| Compound | Symmetry | Case | Method | Result | observed |
|---|---|---|---|---|---|
| TiRu3O8 | Immm, No. 71 | 99Ru Mössbauer spectrum | DFT (r2SCAN) | mean isomer shift against Ru metal -0.26 mm/s | - |
| TiTa2W | P4/mmm, No. 123 | - | DFT (r2SCAN) | sizes of spin moments (with spin-orbit coupling, Ti) 0.70 μB | - |
| Hf2V3Ge4 | P21/c | - | DFT (r2SCAN) | field gradient Vzz (Hf) 4.90 ×10²¹ V/m²; field gradient's asymmetry (Hf) 0.78; quadrupole coupling size (Hf) 399 MHz; highest NQR line (Hf) 80.0 MHz | - |
| MgPd2Al2 | P4/mbm | - | DFT (r2SCAN) | unscreened plasma energy of free electrons 5.24 eV; least unscreened plasma energy over polarisations 5.14 eV; lowest plasmon 14.17 eV; plasmonic quality −ε1/ε2 at 633 nm 0.35; sunlight absorbed by an opaque piece 38 %; daylight through a 10 nm film 29 % | - |
| MgAu14Zn | P4/mmm, No. 123 | - | DFT (r2SCAN) | permittivity at 633 nm (ε1) -13; permittivity at 633 nm (ε2) 3.8 | - |
| Sc6C2NS2 | C2/m | - | DFT (r2SCAN) | mean Bader charge (Sc) 1.60 e; mean Bader charge (C) -2.28 e; mean Bader charge (N) -1.96 e; mean Bader charge (S) -1.53 e | - |
| ZnH4C4O4 | C2 | - | DFT (r2SCAN) | hole mass (at 20° from a) 3.6 m_e; hole mass (at 20° from the normal to the ab plane) 5.4 m_e; hole mass (along b) 7.9 m_e | - |
| Pt3CuAg2 | P-3m1 | - | DFT (r2SCAN) | plasma frequency 6.99 eV; rms Fermi velocity 8.58 ×10⁵ m/s; resistivity times mean free path 8.81 ×10⁻¹⁶ Ω m²; lowest plasma frequency 4.91 eV; highest plasma frequency 7.82 eV; resistivity times mean free path along best axis 7.05 ×10⁻¹⁶ Ω m² | - |
| Na2CuZnF6 | P21/c | - | r2SCAN shifted to the HSE06 gap | onset of direct absorption at 1 per μm 4.22 eV; theoretical onset above band gap 0.11 eV; onset of direct absorption at 10 per μm 4.48 eV; direct absorption at 589 nm 0.00 per μm; efficiency of an ideal solar cell 0.5 μm thick by direct absorption 0.0 % | - |
| C10H9ClO2 | P-1, No. 2 | - | r2SCAN+rVV10 | volume 9.7 Å³ per atom | volume 10.59 Å³/atom (296 K, diffraction) |
| VFeNiGa | I-4m2 | - | DFT (r2SCAN) | unscreened plasma energy of free electrons 3.21 eV; least unscreened plasma energy over polarisations 3.13 eV; lowest plasmon 16.50 eV; sunlight absorbed by an opaque piece 43 %; daylight through a 10 nm film 15 %; mean interband ε2 from 800 to 2500 nm 31 | - |
| TiVCu4Al2 | P4/mmm, No. 123 | - | r2SCAN+SOC | orbital moments (spins along c, V) -0.029 μB; orbital moments (spins along b, V) -0.027 μB | - |
| SmCu2In | Fm-3m | - | DFT (r2SCAN) | electrons per atom (filled shells, Sm 5d) 2.7; band centre from the Fermi level (filled shells, Sm 5d) -2.23 eV; electrons per atom (filled shells, Cu 3d) 9.7; band centre from the Fermi level (filled shells, Cu 3d) -2.88 eV; electrons per atom (filled shells, In 5s) 1.2; band centre from the Fermi level (filled shells, In 5s) -5.91 eV | - |
| Fr2YbCl4 | I4/mmm, No. 139 | - | r2SCAN+rVV10 | mean Bader basin volume (Fr) 43.7 Å³; mean Bader basin volume (Yb) 15.6 Å³; mean Bader basin volume (Cl) 34.3 Å³ | - |
| RbEuBr3 | I4/mcm, No. 140 | - | r2SCAN+rVV10 | quadrupole coupling size (Eu) 35.5 MHz; highest NQR line (Eu) 10.6 MHz | - |
| RbKOs2O8 | I-4m2 | - | DFT (r2SCAN) | mean Bader basin volume (Rb) 25.7 Å³; mean Bader basin volume (K) 20.1 Å³; mean Bader basin volume (Os) 13.5 Å³; mean Bader basin volume (O) 19.7 Å³ | - |
| RhPd2Cu5 | I4/mmm, No. 139 | - | DFT (r2SCAN) | log moment slope with log volume 5.54; hydrostatic bulk modulus 178 GPa | - |
| SrZrPt2Zn2 | P-3m1, No. 164 | - | DFT (r2SCAN) | states at the Fermi level 0.64 per eV per atom | - |
| SrLaCuGaO5 | Cc, No. 9 | - | r2SCAN+U | mean Bader charge (Sr) 1.62 e; mean Bader charge (La) 2.15 e; mean Bader charge (Cu) 1.14 e; mean Bader charge (Ga) 1.85 e; mean Bader charge (O) -1.35 e | - |
| K2AuTaS4 | Fddd, No. 70 | - | r2SCAN+rVV10 | electron effective mass 1.20 electron masses | - |
| RbLi2TeCl | I4mm | - | r2SCAN+rVV10 | distance to the next valence band 0.49 eV | - |
| Hf5Ru4Ir | P4/mmm, No. 123 | - | DFT (r2SCAN) | plasma frequency 3.95 eV; rms Fermi velocity 5.74 ×10⁵ m/s; resistivity times mean free path 19.7 ×10⁻¹⁶ Ω m²; lowest plasma frequency 3.30 eV; highest plasma frequency 4.24 eV; resistivity times mean free path along best axis 17.1 ×10⁻¹⁶ Ω m² | - |
| ZrCu2 | P6/mmm, No. 191 | - | DFT (r2SCAN) | interband ε2 (3 eV) 12; interband ε2 (5 eV) 5.6 | - |
| MgCuAl3 | P21/m | - | DFT (r2SCAN) | width of hyperbolic range 0.00 eV; mean interband ε2 from 800 to 2500 nm 92 | - |
| Sr2Au3Al4Si | P-4m2, No. 115 | - | DFT (r2SCAN) | volume 20.9 Å³ per atom | - |
| Ba6Se3SCl2 | C2/m | - | r2SCAN+rVV10 | absorption of a small sphere in water (400 to 700 nm) 1.6 μm²/μm³; absorption of a small sphere in water (700 to 1350 nm) 34 μm²/μm³ | - |
| Zr4Sn | Imma, No. 74 | - | DFT (r2SCAN) | bulk modulus 103 GPa | - |
| TiAu5Zn4 | Pmmm, No. 47 | - | DFT (r2SCAN) | states at the Fermi level 0.35 per eV per atom | - |
| MgVBO4 | Cmcm, No. 63 | - | hybrid DFT (HSE06) | sizes of the largest moments within atomic spheres (V) 1.50 μB | - |
| Ba4ZrSe6 | R-3c, No. 167 | - | r2SCAN+rVV10 shifted to the HSE06 gap | refractive index at 589 nm (across c) 2.84; refractive index at 589 nm (along c) 2.81 | - |
| AgC4O2Br2 | P21/c, No. 14 | - | r2SCAN+SOC | valence spin splitting 0.00 meV; valence spin splitting coefficient α 0.00 eV Å; conduction spin splitting 0.00 meV; conduction spin splitting coefficient α 0.00 eV Å | - |
| Tl3Mn2CrTe6 | C2/m, No. 12 | - | r2SCAN+rVV10 | theoretical band gap 0.00 eV | - |